YPS<sub>4</sub> [No. 2]
functional: rev-vdW-DF2
average volume per atom: 23.4 Å^3/atom
measured: YPS4 (I41/acd): volume 22.47 Å³/atom (diffraction)

Pd<sub>2</sub>Au<sub>7</sub> [No. 162]
functional: r²SCAN
average volume per atom: 16.9 Å^3/atom

Mn4FeGe [Cmmm]
functional: r²SCAN
average volume per atom: 13.3 Å^3/atom

GaAs
functional: r²SCAN+rVV10
average volume per atom: 22.5 Å^3/atom
measured: volume 22.59 Å³/atom (diffraction)

Mg16Sn8Ge8BiP31 [P1]
functional: r²SCANh
average volume per atom: 23.7 Å^3/atom

HgZn<sub>7</sub>In<sub>8</sub>P<sub>8</sub>S<sub>8</sub> [No. 1]
functional: HSE06
average volume per atom: 23.4 Å^3/atom

Sr<sub>2</sub>ReN<sub>3</sub> [No. 64], without spin polarization
functional: r²SCAN
average volume per atom: 17.1 Å^3/atom

NbHTe<sub>2</sub> [No. 160]
functional: r²SCAN+rVV10
average volume per atom: 20.6 Å^3/atom

Sc<sub>4</sub>PtTe [No. 62]
functional: r²SCAN
average volume per atom: 21.9 Å^3/atom

BaZrTeO<sub>6</sub> [No. 163]
functional: r²SCAN+rVV10
average volume per atom: 16.0 Å^3/atom

Sm<sub>2</sub>Se<sub>2</sub>S [No. 62]
functional: r²SCAN+rVV10
average volume per atom: 24.4 Å^3/atom

Tl<sub>2</sub>MgSnSe<sub>4</sub> [No. 121]
functional: r²SCAN+rVV10
average volume per atom: 27.5 Å^3/atom